- cubic rubidium hexafluorotitanate: r2SCAN+rVV10 magnetic moment per atom 0.0 μB/atom
- Nb1 Si1 Te1 (P4/nmm): DFT-r2SCAN photon-energy span of the hyperbolic band 0.00 eV, chroma C* 4, L* colour parameter 71, a* (+ red, − green) -3, CIE 1976 colour parameter b* -3, lowest principal plasma energy 1.84 eV
- Al1 Si1 Tc1 (I4mm): DFT-r2SCAN heat of formation -0.7 eV atom⁻¹
- Au1 Ca1 Sn1 (F-43m): DFT-PBEsol electrical resistivity of a square nanowire 8 nm wide at 300 K 48.2 μΩ·cm
- CsBrCl2 (R-3m): r2SCAN+rVV10 density 3.70 g/cc, formation energy with respect to competing phases -59 meV per atom, E_coh 2.56 eV atom⁻¹
- Ag1 Ga1 Hg1 Se3 (Cc): r2SCAN+rVV10 density 6.55 g/cc, formation energy with respect to competing phases 21 meV per atom, E_coh 2.92 eV atom⁻¹
- C3 Li3 N9 Th1 (R-3m): DFT-r2SCAN mean atomic volume 13 Å³ per atom
- Au3 Rb1 Te2 (P-3m1): DFT-HSE06 calculated minimum direct band gap 2.52 eV
- Al1 Cu1 Li2 Si2 (P-4m2): DFT-r2SCAN electron-phonon resistivity at 300 K 12 μΩ·cm
- BiI2Cl (Immm): r2SCAN+D4 mean atomic volume 40 Å³ per atom
- Al2 Be2 S5 (C2): DFT-PBEsol calculated E_gap 2.6 eV
- Cu3 K1 S2 (P-3m1), element: K: r2SCAN, harmonic single-axis r.m.s. atomic displacement √⟨u²⟩ of K at T = 298 K (r2SCAN meta-GGA) 0.175 Å
- O7 P1 V1 Zr1 (P2_13): r2SCAN, of the electrons alone, at long wavelengths refractive index (RI) 1.817, birefringence 0.000
- Nb1 Pd1 Si1 (Pnma): r2SCAN+rVV10 heat of formation -0.7 eV atom⁻¹
- germanium diphosphide (Pbam), temperature: 300, bands: hse06, carriers: holes, doping: 19: AMSET without the carriers' screening of phonons (r2SCAN's bands fitted to HSE06's, with spin-orbit coupling) polar optical phonon scattering rate of holes in the pure crystal at 300 K 6.9 per ps, Seebeck coefficient calculated with AMSET at 300 K and a hole concentration of 10¹⁹ cm⁻³ 320 μV K⁻¹
- Ge1 Ir2 La1 Si1 (I4mm): DFT-r2SCAN electron-phonon resistivity at 300 K 17 μΩ·cm
- As2 Ba1 (P2_1/c): DFT-HSE06 calculated E_gap 0.9 eV
- C1 Hf3 N2 (P-3m1): DFT-r2SCAN photon-energy span of the hyperbolic band 0.00 eV, chroma C* 58, L* colour parameter 85, a* (+ red, − green) 2, CIE 1976 colour parameter b* 58, lowest principal plasma energy 7.13 eV
- Cl1 H1 Hf1 (R-3m): r2SCAN+rVV10, from the optical spectrum conduction-electron plasma energy 3.63 eV
- phosphonitrilic chloride (Cmc2_1): r2SCAN+D4 electric field gradient V_zz at the Cl site 28.61 10²¹ V/m², EFG asymmetry parameter η at Cl 0.05, ³⁵Cl NQR frequency 28.27 MHz, ³⁵Cl nuclear quadrupole coupling constant 56.52 MHz
- Na2NiIrH6 (Fm-3m), element: H: a learned potential, harmonic, on a structure that the potential relaxed and DFT didn't MLIP-predicted lowest ω_opt(Γ) (< 0 if imaginary) 187 cm-1, highest Γ-point phonon frequency without LO-TO splitting (machine-learning potential) 1898 cm-1, lowest cell-doubling zone-boundary phonon frequency (MLIP, imaginary modes shown as negative) 83 cm-1, largest imaginary phonon frequency from a machine-learning potential (given as negative, 0 if none) 0 cm-1, highest phonon frequency from a machine-learned interatomic potential 1900 cm-1, average vibrational frequency calculated with a machine-learned force field 697 cm-1
- Li5 N2 Na1 (P6/mmm): DFT-r2SCAN mean atomic volume 12 Å³ per atom; vs observed: Li5 N2 Na1 (Pm): volume 13.75 Å³/atom (diffraction)
- Ba1 S2 Te1 (P-42_1m): r2SCAN+rVV10 heat of formation -1.3 eV atom⁻¹
- B4 Th1 V1 (Pbam): DFT-PBEsol density 8.44 g/cc, density of states at the Fermi level 0.30 per eV per atom
- Ir2Se3 (R-3c): DFT-r2SCAN magnetic moment per atom 0.0 μB/atom
- aluminum thiophosphate (P-42m): optB86b-vdW density 2.01 g/cc
- NaHoTi2O6 (P21/m): DFT-HSE06 (remark: 4f levels left out) calculated E_gap 3.9 eV
- NaLaIrH6 (F-43m): DFT-r2SCAN maximum zone-center phonon frequency without the nonanalytic correction 1832 cm-1, lowest optical phonon frequency 124 cm-1, H vibrational wavenumber (in phase with its own images) 1144 cm-1
- HfO(SO4) (Cmcm): r2SCAN+D4 mean atomic volume 16 Å³ per atom
- Be2 Cl6 Mg1 (C2): r2SCAN+rVV10 density 2.08 g/cc, E_coh 3.76 eV atom⁻¹
- Ca1 Se4 Y2 (P2/m): r2SCAN+rVV10 heat of formation -2.2 eV atom⁻¹
- In4 Mg1 Sc1 (P4/mmm): DFT-PBE heat of formation -0.2 eV atom⁻¹